DFT results

tetragonal CdPb3S5Sn (space group I4mm, no. 107)
functional: DFT (PBE)
remark: doubtful: the gap is so narrow that the bands may be crossed or inverted
calculated energy band gap: 0.10 eV

orthorhombic Al2N3Y (space group Cmc21, no. 36), -1% uniaxial strain along [010]
functional: HSE06@PBE
calculated energy band gap: 3.58 eV

monoclinic GeO8Si3 (space group C2/m, no. 12)
functional: GW (G0W0 from PBE)
calculated energy band gap: 6.15 eV

h-MgO, +1.5% uniaxial strain along [0001]
functional: GW (G0W0 from PBE)
calculated energy band gap: 5.37 eV
expt.: unstrained MgO (Fm-3m): band gap = 7.77 eV

monoclinic Se2SnTe2Zr (space group P2/m, no. 10)
functional: rVV10
calculated energy band gap: 0.00 eV

YLuO3 (space group P3m1), -1.5% biaxial strain in the (0001) plane
functional: HSE06@PBE
calculated energy band gap: 5.88 eV

monoclinic AlB3P4 (space group Cm, no. 8)
functional: DFT (PBEsol)
calculated energy band gap: 0.30 eV

wurtzite GaP (space group P63mc), -2.4% uniaxial strain along [0001], other dimensions held
functional: HSE06@PBE
calculated energy band gap: 1.98 eV
expt.: GaP (P63mc): band gap = 2.19 eV (nanostructure, film, 10 K, photoluminescence excitation)

monoclinic Al3GaN4 (space group Cm, no. 8), Cm order with 46% unlike pairs
functional: HSE06 hybrid DFT
calculated energy band gap: 4.92 eV
expt.: Al0.75Ga0.25N (alloy, wurtzite, P63mc): band gap = 5.25 eV (film, 300 K, deep-UV photoluminescence)

trigonal AlBN2 (space group P3m1, no. 156), +1.5% shear strain between [1-100] and [11-20]
functional: DFT (PBE)
calculated energy band gap: 4.21 eV

lonsdaleite Ge, +0.75% biaxial strain in the (0001) plane
functional: HSE06 hybrid DFT
calculated energy band gap: 0.24 eV

trigonal Al3Ga2N6Y (space group P3m1, no. 156), -2.4% biaxial strain in the (0001) plane
functional: GW (G0W0 from PBEsol)
calculated energy band gap: 1.11 eV

monoclinic Al2BInN4 (space group Cm, no. 8)
functional: PBE0@PBE
calculated energy band gap: 3.66 eV

hexagonal BrCa2Cl3 (space group P-6m2, no. 187)
functional: HSE06+D4
calculated energy band gap: 5.23 eV

Ba2ZnMoO6 (space group Fm-3m), at 4 GPa
functional: HSE06@PBE
calculated energy band gap: 4.07 eV

rhombohedral LiNaNb2O6 (space group R3, no. 146), -2.4% biaxial strain in the (0001) plane
functional: HSE06@PBE
calculated energy band gap: 5.15 eV